Ga3NAs2 [P3m1], +2.4% biaxial strain in the (10-10) plane by LDA -> electronic DOS in a window of about ±0.2 eV centered on the Fermi energy 0.103 states/eV per atom, E_strain 10.66 meV/atom, mean in-plane stress σ∥ (positive = tensile) 3.749 GPa
AgCs5I4 [I4/mmm] by r2SCAN+D4 -> average electron effective mass 0.52 mₑ
PtAu3 [C2/m], -2.4% biaxial strain in the (001) plane by PBEsol (remark: without LO-TO splitting) -> ω_max(Γ) 180 1/cm
Cs2NaAlF6 [Fm-3m] by MS0 -> V/N 16.0 Å³ per atom [experiment: Cs2NaAlF6 (R-3m): volume 16.46 Å³/atom (diffraction)]
TiW3 [P4/mmm] by LDA -> electronic DOS in a window of about ±0.2 eV centered on the Fermi energy 0.825 states/eV per atom, average Fermi velocity 5.337 10⁵ m/s
AgGaTe2 [I-42d], +1.5% biaxial strain in the (110) plane by LDA -> calculated band gap 0.15 eV [experiment: unstrained AgGaTe2 (chalcopyrite, I-42d): band gap 1.32 eV (direct)]
BrCrS [Pmmn] by rVV10 -> wavenumber of the lowest-lying optical phonon at the Brillouin zone centre (negative if imaginary) 70.86 1/cm
AlMo3Nb2 [R-3m] by HSE12s -> electronic DOS in a window of about ±0.2 eV centered on the Fermi energy 0.349 states/eV per atom